DFT results

scheelite-type YVO4, B(i) defect / r²SCAN (remark: with the framework broken) / binding energy of one added B atom -0.03 eV
Ti4TaN4 [No. 87] / r²SCAN / density 7.44 g/cm³ / energy above competing phases 40 meV/atom / cohesive energy 6.79 eV/atom / states at Fermi level 0.40 per eV per atom
NaCu7Sb8F48 [No. 225] / r²SCAN / formation energy -2.24 eV per atom
B6As [R-3m] / HSE06 / calculated least direct gap 3.58 eV; vs expt.: B6As (R-3m): smallest direct gap 3.46 eV (film, room-temperature spectroscopic ellipsometry)
Hf5Te(201) [No. 12] / r²SCAN / work function 3.42 eV
Bi3GeS6 [No. 36] / HSE06 / calculated band gap 0.00 eV
Ba2Lu2O5 [No. 55] / r²SCAN / magnetic moment 0.00 μB per atom
Zr2TiN3 [Immm] / RPBE / adsorption energy of H by RPBE 0.037 eV
SrB4S7 [No. 31] / r²SCAN / magnetic moment 0.00 μB per atom
LuInO3 [P63cm] / r2SCAN+rVV10 / shear modulus 65 GPa / Young's modulus 173 GPa
double perovskite Ba2CaTeO6 / HSE06 / calculated least direct gap 5.22 eV
Y12Ag5In(111) [No. 71] / r²SCAN / work function 3.32 eV